Simulation summary

| compound | space group | system | method | result | measured |
|---|---|---|---|---|---|
| Ba2ZrTe4 | I4/mmm | -0.8% biaxial strain in the (001) plane | GGA-PBEsol | lattice constant a 5.460 Å; lattice parameter c 17.37 Å; density ρ 5.618 g/cm³; average nearest-neighbor distance 2.961 Å; shortest Zr–neighbor distance in the first coordination shell 2.730 Å; longest center-to-vertex distance in the Zr coordination polyhedron 2.913 Å | - |
| Tl2CdGeTe4 | #121 | - | PET-MAD-S 1.6 (machine-learned potential) | volume per atom 32.8 Å3/atom | volume 31.08 Å³/atom (175 K, diffraction) |
| NaSc2LiO4 | #12 | - | GGA-PBE | density ρ 3.379 g/cm³; average nearest-neighbor distance 2.172 Å; lattice constant a 10.60 Å; lattice constant b 3.155 Å; lattice parameter c 5.479 Å; conventional unit cell angle β 99.64 ° | - |
| TiTaC2 | #74 | - | PET-OMat-S (machine-learned potential) | volume per atom 10.7 Å3/atom | - |